Computed values

PET-OMat-S (machine-learned potential) gives orthorhombic LaPtGa<sub>2</sub>Al(100) in Imm2 (17.0 Å film) a surface energy σ of 1.10 J/m^2.
DFT-HSE06 gives an Al atom occupying a Pb lattice site in rhombohedral PbHfO<sub>3</sub> (lead hafnate) in R3c (1 in 6) a substitutional energy of -0.50 eV.
HSEsol gives a vanadium atom occupying a Sn lattice site in rhombohedral BaB<sub>2</sub>SnO<sub>6</sub> in R-3 (1 in 4) a calculated highest occupied to lowest unoccupied eigenvalue gap of 2.973 eV, a net spin magnetisation per cell of 1 Bohr magnetons and a largest local magnetic moment (spin contribution) of 0.986 Bohr magnetons.
r2SCAN+SOC predicts that tetragonal MgLa<sub>4</sub>Cu(101) in P4/mmm (10.6 Å film) has a WF of 2.81 eV.
HISS predicts that BaCoTe₂O₈ in No. 12 (remark: doubtful) has a directional harmonic mean hole mass ⟨1/m<sub>h</sub>*⟩⁻¹ of 3.641 mₑ.
DFT-PBEsol gives Ta substituting for Hf in HfPd2Ag in P4/mmm (1 in 8) an electronic density of states near the Fermi level (within about 0.4 eV) of 0.402 states/eV per atom.
r2SCAN+SOC predicts that hexagonal MgZnIn(11-20) in P-6m2 (11.6 Å film) has an electronic density of states near the Fermi level (within about 0.2 eV) of 0.374 states/eV per atom.
Experiment gives K4HgP2 (R-3m) a = 5.671 Å (single crystal, single-crystal X-ray diffraction). DFT-r2SCAN gives rhombohedral K<sub>4</sub>HgP<sub>2</sub> in R-3m a length of lattice vector a of 5.654 Å, a unit-cell parameter c of 27.13 Å, a D<sub>calc</sub> of 2.778 g cm⁻³, a mean NN distance of 2.913 Å and a shortest nearest-neighbor distance of 2.395 Å.